Calculated properties

PBE0-D3(BJ)//ωB97X-D3(BJ) gives the gas-phase dissociative ionization e⁻ + Ru(EtCp)Me → RuMe⁺ + EtCp + 2 e⁻ (remark: not checked against measurements; a ground state's spin is unsure) a thermochemical threshold energy at 0 K of 11.21 eV.
ωB97X-D3(BJ) predicts that the reactant complex of the gas-phase protolysis MoO2Br2 + (CH3)3CNH2 → MoO2((CH3)3CNH)Br + HBr (S = 0) has a Mo-Br distance (bond that the reaction breaks) of 2.51 Å, a Mo-Br Mayer bond order (bond that the reaction breaks) of 0.90, a H-N distance (bond that the reaction breaks) of 1.02 Å, a H-N Mayer bond order (bond that the reaction breaks) of 0.95, a Mo-N distance (bond that the reaction forms) of 2.28 Å and a Mo-N Mayer bond order (bond that the reaction forms) of 0.45.
RPBE predicts that ZrAu3 (space group Pmmn) (a < b setting) has a lattice constant a of 4.9065 Å, a lattice constant b of 6.227 Å and a lattice constant c of 4.9928 Å. In the lab, ZrAu3 (Pmmn) shows a = 4.802 Å (polycrystal, X-ray Rietveld refinement, on the paper's own axes).
r2SCAN+rVV10 gives the reaction NH3(g) + CH3* → NH2* + CH4(g) (exchange with a surface group; the molecule's H atom bonds to the surface group's C atom, and the rest of the molecule stays on the surface) at a surface Sc atom next to Ga on otherwise H-terminated GaN(0001) (H adatoms at 0.75 per surface atom, one of them on an adjacent Ga, 1.05 nm² cell) (remark: not checked against measurements) an adsorption energy before reaction (negative if bound) of -2.05 eV, a reaction energy (from the separated reactants to the separated products) of -2.30 eV, a reaction energy (from the separated reactants to the adsorbed products, before desorption) of -2.62 eV and a desorption energy of the gaseous product of 0.32 eV.
scalar-relativistic PBE0 gives a two-atom system of uncharged Mg and Sc in free space (most stable electronic state found, E = 0 for the dissociated atoms) (remark: not checked against measurements) an interaction energy (0.45 Å apart) of 813.4 eV, an interaction energy (0.5 Å apart) of 596.5 eV, an interaction energy (0.6 Å apart) of 343.7 eV, an interaction energy (0.7 Å apart) of 216.5 eV, an interaction energy (0.8 Å apart) of 146.6 eV and an interaction energy (0.9 Å apart) of 102.8 eV.
DFT-r2SCAN predicts that an O atom (bonded to 1 In and 2 Ga; 3.62 Å from the defect) at interstitial H (charge -1; as H on metal; nearest metals In at 1.8 Å, Ga at 2.1 Å, Ga at 3.1 Å, Ga at 3.4 Å and Ga at 3.7 Å) in amorphous oxide of In and Ga in the atomic ratio 1:2 (remark: not checked against measurements; a learned potential made the glass; usually not the lowest form at this charge; without the cell's charged background, about 0.2 eV higher per unit of positive charge; with the core hole its sign may differ) has an initial-state O 1s binding-energy shift (relative to its element's mean in the defect-free film) of 0.47 eV and an initial-state O 1s binding-energy shift (relative to the same atom without the defect) of -0.26 eV.
PW6B95-D3(BJ)//ωB97X-D3(BJ) predicts that the gas-phase reaction H2O + SiCl(OSiH3)3 → HCl + Si(OH)(OSiH3)3 (second reactant: a molecular model of a chloride; surface modeled: silica) (remark: not checked against measurements) has a reaction enthalpy at 298 K of -12.2 kJ/mol.
r2SCAN+rVV10//rev-vdW-DF2 gives MoF6 adsorbed on Mo(110) already carrying 23.2 B adatoms per square nanometre (surface cell area 1.12 nm²) (remark: the same calculation in rev-vdW-DF2 missed its lab check on clean surfaces) an adsorption energy (negative if bound) of -0.44 eV.
rev-vdW-DF2 predicts that the Nb_Mo defect in freestanding single-layer 2H-MoS2 at +2% biaxial strain (remark: such values missed their lab check) has a transition level above valence band (+1/0) of -0.28 eV, a transition level below conduction band (+1/0) of 1.59 eV, a transition level relative to the vacuum level (+1/0) of -6.33 eV, a transition level above valence band (0/-1) of 0.47 eV, a transition level below conduction band (0/-1) of 0.84 eV and a transition level relative to the vacuum level (0/-1) of -5.58 eV.
r2SCAN+rVV10 predicts that pseudomorphic Cu on Al(110) has a biaxial misfit strain (positive if stretched) (against its own fcc (110)) of 12.0 %.
ωB97X-D3(BJ) predicts that gaseous Al(CH3O)Cl2 has a dipole moment of 1.83 D.
LAK ΔSCF on r2SCAN geometries gives a Ga atom (neighbours O at 1.84, 1.90, 1.91 and 2.00 Å; nearest metal Ga at 2.88 Å; 2.26 Å from the defect) at an O vacancy (charge +2; the missing O was bonded to 3 Ga; nearest metals Ga at 2.3 Å, Ga at 2.4 Å, Ga at 2.7 Å, Ga at 3.0 Å and Ga at 3.3 Å) in amorphous form of Ga2O3 (remark: not checked against measurements; a learned potential made the glass; without the cell's charged background, about 0.2 eV higher per unit of positive charge) a core-level Ga 2p binding-energy shift (relative to its element's mean in the defect-free film) of 1.13 eV.
HSE06 (partly with r2SCAN force constants) + T-matrix and Boltzmann transport predicts that the Te(Sb) defect in AlSb (aluminum antimonide) (+1 charge state, 1 × 10²⁰ defects per cm³, excluding phonon scattering by free carriers) (remark: the same calculation in r2SCAN missed its lab check on dopants that give free carriers; the defect's scattering is probably a little low) has a lattice thermal conductivity at 300 K (with only the defect's force-constant change) of 58.9 W/(m K).
detailed balance with unit sticking on optB88-vdW//rev-vdW-DF2 gives H2O bound to the Si-terminated (210) face of HfSi (unit cell with b < c < a) (remark: the same calculation in rev-vdW-DF2 missed its lab check on binding energies) a log10 of the desorption rate constant in s⁻¹ (200 °C) of 5.6, a log10 of the desorption rate constant in s⁻¹ (300 °C) of 7.2 and a log10 of the desorption rate constant in s⁻¹ (400 °C) of 8.3.
r2SCAN+rVV10 predicts that the etch step *Hf + *NH2 + HI(g) → *Hf-I + NH3(g) (HI turning NH2 into NH3) on aminated monoclinic HfO2(001), with 3.8 bridging NH2 and 3.8 bridging OH per nm² (1.06 nm² cell) (remark: the surface is metastable, as it has a lower form) has a zero-point correction to the reaction energy (from the separated reactants to the separated products) of 0.06 eV.
r2SCAN on HSE06 geometries gives C on O's site next to interstitial F in α-quartz SiO2 (space group P3221) (charge 0, spin 1/2, about C1 symmetry, nucleus: O with 2 Si at 1.61 Å, 2.77 Å from the atom with the most spin) a quadrupole coupling eQVzz/h of ¹⁷O of -4.58 MHz and a net spin on the atom (in its Voronoi cell) of 0.019 electrons.